DFT results

formula & space group & system & functional & remark & result & measured \\
\hline
CeNiGe$_3$ & Fmm2 & - & r²SCAN & - & calculated energy band gap 0.00 eV & CeNiGe3 (Cmmm): band gap 0 eV (a metal, no gap) \\
TiAgSn & P6$_3$/mmc & - & BLYP & doubtful: it includes the strain energy of another functional's geometry & ΔH$_f$ 0.13 eV per atom & - \\
BeZnTeSe & Pmc2$_1$ & - & M06 & - & calculated energy band gap 3.22 eV & - \\
BeZn3Te4 & P-43m & - & HSE & - & calculated energy band gap 2.67 eV & - \\
BaMgAl3 & F222 & - & BEEF-vdW & - & calculated energy band gap 0.00 eV & - \\
Cs$_2$Na$_2$HgSb$_2$ & R$\bar{3}$m & - & r²SCAN & - & CBM effective mass 0.29 m_e & - \\
Zr2InN & R-3m & - & PET-OMAD-S (machine-learned potential) & - & volume 17.1 Å3/atom & - \\
CsK3AuCl3 & Pm-3m & +1.5% biaxial strain in the (111) plane & PET-OMat-S (machine-learned potential) & - & strain-induced change in total energy 0.982 meV/atom; mean in-plane stress σ$_∥$ (positive = tensile) 0.274 GPa & - \\
enargite Cu$_3$AsS$_4$ & - & +1% biaxial strain parallel to (100) & HSE12s & - & volume 18.8 Å3/atom & unstrained Cu3AsS4 (Pmn21): volume 18.27 Å³/atom (diffraction) \\
KTlPb$_2$Br$_6$ & R3 & - & HSE & - & volume 39.2 Å3/atom & - \\
ZrGe$_2$O$_6$ & P$\bar{3}$1m & - & MACE-MPA-0 (machine-learned potential) & - & VRH shear modulus G 101.6 GPa; polycrystalline Young's modulus (Hill) 258.8 GPa; single-crystal elastic constant C11 345.9 GPa; single-crystal elastic constant C12 140.7 GPa; single-crystal elastic constant C13 125.2 GPa; single-crystal elastic constant C33 259.5 GPa & - \\
Ta4Mo & R-3m & +2.25% uniaxial strain along [11-20] & TPSS & - & D(E) averaged from about 0.2 eV below to about 0.2 eV above E$_F$ 1.077 states/eV per atom & - \\
CsI$_2$ & C2/m & +4.5% [010]/[100] shear strain & r²SCAN & - & avg. NN distance r$_{NN}$ 3.345 Å; smallest first-neighbour distance of iodine 2.883 Å; maximum first-shell bond length around iodine 3.295 Å & - \\
Zr$_2$CuZn & P4/mmm & - & r²SCAN & - & lowest zone-centre optic mode frequency (negative when imaginary) 109.8 cm^-1 & - \\
LiNa3I4 & I-42m & - & r2SCAN+rVV10 & - & CBM effective mass 0.35 m_e & - \\
HfAuAgZn & F$\bar{4}$3m & - & HSE & without LO-TO splitting & highest phonon wavenumber at q = 0 (without LO–TO splitting) 141 cm^-1 & - \\
Cs3TlF4 & R3m & -1% biaxial strain in the (0001) plane & TM & - & volume 25.2 Å3/atom & - \\
VCr$_3$Ru$_4$ & Im$\bar{3}$m & - & GGA-PBEsol & - & ρ 9.855 g/cm³; avg. NN distance r$_{NN}$ 2.557 Å; unit-cell edge length a 5.906 Å; mean V–neighbor distance (8 nearest neighbors) 2.557 Å; mean Cr–neighbor distance (8 nearest neighbors) 2.557 Å & - \\
HfZr$_5$N$_6$ & P$\bar{6}$m2 & - & LDA & - & D(E) averaged from about 0.4 eV below to about 0.4 eV above E$_F$ 0.273 states/eV per atom & - \\
cubic ZnIrBa2O6 & Fm-3m & +1% biaxial strain parallel to (001) & SCAN+rVV10 & not the ground state & magnetic moment per atom 0.00 μB/atom & - \\
PtTe$_5$ & P2/m & - & HSE & - & volume 29.6 Å3/atom & - \\
AcInSe$_2$ & R$\bar{3}$m & - & r²SCAN & without LO-TO splitting & highest phonon wavenumber at q = 0 (without LO–TO splitting) 138 cm^-1 & - \\
CsLiHgSe$_2$ & I$\bar{4}$m2 & - & GGA-PBEsol & - & CBM effective mass 0.14 m_e & - \\
BaMgN$_{12}$ & F222 & - & HISS & doubtful & directionally averaged hole effective mass (harmonic mean) 1.948 m_e & - \\
VMo$_3$ & Fm$\bar{3}$m & - & PET-OMat-S (machine-learned potential) & - & volume 15.1 Å3/atom & - \\
Be$_2$PbSiP$_4$ & I$\bar{4}$ & at the lattice parameters of Be$_2$GeSiP$_4$ & HSE & - & calculated energy band gap 0.46 eV & - \\
ZnSeF & C2 & - & HSE & without LO-TO splitting & highest phonon wavenumber at q = 0 (without LO–TO splitting) 497 cm^-1 & - \\
CaPbCdO$_2$Cl$_2$ & Cm & - & DD-r2SCANH & - & calculated direct gap E$_g$,dir 5.160 eV & - \\
AgNCO & P2$_1$/m & uniaxially strained by -1.5% along [100] & rVV10 & - & calculated energy band gap 2.79 eV & - \\
MgBr2 & I-42d & - & r²SCAN & - & volume 33.6 Å3/atom & - \\
Cs5F4Cl & C2/m & +3.38% shear strain between [100] and [010] & rMS-RPBEl & - & calculated energy band gap 6.12 eV & - \\
In$_4$GaPAs$_4$ & R3m & +4.5% biaxial strain parallel to (0001) & HISS & - & volume 28.0 Å3/atom & - \\